{"compound": "Li2Tl2Sn7Se9 (lithium thallium tin selenide)", "space_group": "Imm2", "method": "r²SCAN+rVV10", "cell volume per atom [Å³ per atom]": 26.3}
{"compound": "intermetallic CsGaSn5", "space_group": "I-4m2", "method": "GGA-PBE", "cell volume per atom [Å³ per atom]": 37.6}
{"compound": "RbOCN", "space_group": "P4/mmm", "method": "r2SCAN meta-GGA", "cell volume per atom [Å³ per atom]": 18.9}
{"compound": "LiO2 (lithium oxide)", "space_group": "I4/mmm", "experiment": "LiO2 (Fm-3m): volume = 8.59 Å³/atom (diffraction)", "method": "optB86b-vdW", "cell volume per atom [Å³ per atom]": 10.2}
{"compound": "HgZnVO5H", "space_group": "Pnma", "method": "r²SCAN+rVV10", "cell volume per atom [Å³ per atom]": 11.5}
{"compound": "HfRu3C (hafnium ruthenium carbide)", "space_group": "Pm-3m", "method": "GGA-PBEsol", "cell volume per atom [Å³ per atom]": 13.2}
{"compound": "α-MnF4", "method": "r²SCAN+U", "cell volume per atom [Å³ per atom]": 12.1}
{"compound": "intermetallic LiIn3", "space_group": "P63/mmc", "method": "r2SCAN meta-GGA", "cell volume per atom [Å³ per atom]": 23.2}
{"compound": "K2O2 (potassium oxide)", "space_group": "Cmce", "experiment": "volume = 19.10 Å³/atom (diffraction)", "method": "r2SCAN meta-GGA", "cell volume per atom [Å³ per atom]": 18.8}
{"compound": "NaLiTe", "space_group": "F-43m", "experiment": "NaLiTe (Pnma): volume = 25.07 Å³/atom (diffraction)", "method": "r²SCAN+rVV10", "cell volume per atom [Å³ per atom]": 27.6}
{"compound": "scheelite-type Mo2BiNaO8", "space_group": "I-4", "method": "r²SCAN+rVV10", "cell volume per atom [Å³ per atom]": 13.0}
{"compound": "Cu3AuI4 (copper gold iodide)", "space_group": "P-43m", "method": "r²SCAN+D4", "cell volume per atom [Å³ per atom]": 28.4}
{"compound": "Cs2TeBr6", "space_group": "P-3m1", "experiment": "Cs2TeBr6 (Fm-3m): volume = 35.85 Å³/atom (diffraction)", "method": "r2SCAN meta-GGA", "cell volume per atom [Å³ per atom]": 37.8}
{"compound": "LiCu4As (lithium copper arsenide)", "space_group": "Cmcm", "method": "r²SCAN+rVV10", "cell volume per atom [Å³ per atom]": 13.1}
{"compound": "β-Ga2Se3", "experiment": "volume = 24.56 Å³/atom (diffraction)", "method": "r²SCAN+D4", "cell volume per atom [Å³ per atom]": 24.7}
{"compound": "KGaSnO4 (potassium gallium tin oxide)", "space_group": "P21/m", "method": "r2SCAN meta-GGA", "cell volume per atom [Å³ per atom]": 14.8}